Within DFT (PBEsol), K1 O6 Rb1 Ta2 (space group Amm2) is found to have a calculated lowest direct bandgap of 2.085 eV.

Within PET-OMAD-S (machine-learned potential), InGaAsSb (space group Pmm2) (-1.2% uniaxial strain along [100]) is found to have a mean atomic volume of 28.2 Å^3/atom.

Ag2CoCrO4 (space group C2/m) was studied in DFT (r2SCAN), where its net spin moment equals 0.38 Bohr magnetons per atom.

O6 Si1 Sn1 Zn2 (space group R3) (+0.8% biaxial strain in the (0001) plane) was studied in PET-OMAD-S (machine-learned potential), where its strain energy per atom equals 1.719 meV/atom and its average in-plane normal stress (+ tensile, − compressive) equals 3.364 GPa.

Within DFT (PBEsol), Cu1 Ir1 (space group Cmmm) is found to have a density ρ of 16.06 g cm⁻³, an average distance from each atom to its closest neighbor of 2.562 Å, an a of 2.667 Å, a unit-cell parameter b of 4.533 Å, a lattice constant c of 4.376 Å and a mean distance d_avg of the 14 nearest atoms from the Ir site of 2.765 Å.

Au4 Rb1 Tl6 (space group P-6m2) was studied in DFT (r2SCAN), where its formation energy from the elements equals -0.14 eV per atom.

Si1 Ti1 (space group Cmmm) was studied in LAK, where its mean atomic volume equals 14.7 Å^3/atom.

Ga1 In5 N6 (space group P-6m2) was studied in hybrid DFT (HSE06), where its calculated energy gap equals 0.74 eV.

Nb1 Si6 W2 (space group C222) (+3% uniaxial strain along [100]) was studied in DFT (PBEsol), where its mean atomic volume equals 13.9 Å^3/atom.

A sheet of InS (+1.6% uniaxial strain in its plane, at right angles to a shortest lattice vector) was studied in DFT (PBE), where its CBM depth below vacuum equals 4.72 eV.

Within DFT (r2SCAN), Ca1 O4 Se1 (space group Cmcm) (on the lattice of CaSO4) is found to have a lowest zone-center optical phonon frequency (negative if imaginary) of 34.97 cm⁻¹.

Within WC, La1 Os3 Si2 (space group P6/mmm) is found to have a calculated energy gap of 0.00 eV.

ZrP2S6 (space group Fdd2) (+2.4% biaxial strain in the (100) plane) was studied in DFT (PBE), where its electron band mass equals 1.51 m_0.

Pb3Sn2S2Se3 (space group R3m) (+1.5% biaxial strain in the (001) plane) was studied in DFT (PBE), where its mean atomic volume equals 28.6 Å^3/atom.

Co1 Fe3 Ni5 Pt3 (space group Pmm2) (+3% biaxial strain in the (001) plane, other dimensions held) was studied in DFT (PBEsol), where its average distance from each atom to its closest neighbor equals 2.599 Å, its minimum first-shell distance around Fe equals 2.599 Å and its longest center-to-vertex distance in the Fe coordination polyhedron equals 2.631 Å.

Within PET-OMAD-S (machine-learned potential), rock-salt AlP (space group Fm-3m) is found to have a mean atomic volume of 15.9 Å^3/atom.

Within DFT (PBE), Ge1 Pt1 Zr1 (space group F-43m) is found to have an incompressibility of 145 GPa.

Within DFT (PBE), cubic elpasolite K2NaCrF6 is found to have a highest spin moment of any atom of 2.801 Bohr magnetons.

A sheet of Sn1 Te1 was studied in DFT (PBEsol), where its ionization potential (IP) equals 4.73 eV.

Within DFT (PBEsol), Co4 Nb1 Ti1 (space group F-43m) is found to have a spin polarisation of the electronic states near the Fermi level of -1.28 %.

Within DFT-LDA, GeSiO4 (space group P321) is found to have an electron band mass of 0.86 m_0.

Within SevenNet-0 (machine-learned potential), willemite-II Si3N4 (space group I-43d) is found to have a mean atomic volume of 9.7 Å^3/atom. Experimentally, Si3N4 (P63/m) has a volume of 10.39 Å³/atom (150 K, diffraction).

ordered Ba0.75Sr0.25Te (space group Pm-3m) (-2% uniaxial strain along [110]) was studied in HSE06@PBE, where its calculated lowest direct bandgap equals 2.089 eV.

H2 Ni1 O2 (space group P-3m1) (+0.75% biaxial strain in the (0001) plane) was studied in r2SCAN+rVV10, where its lowest zone-center optical phonon frequency (negative if imaginary) equals 328.5 cm⁻¹.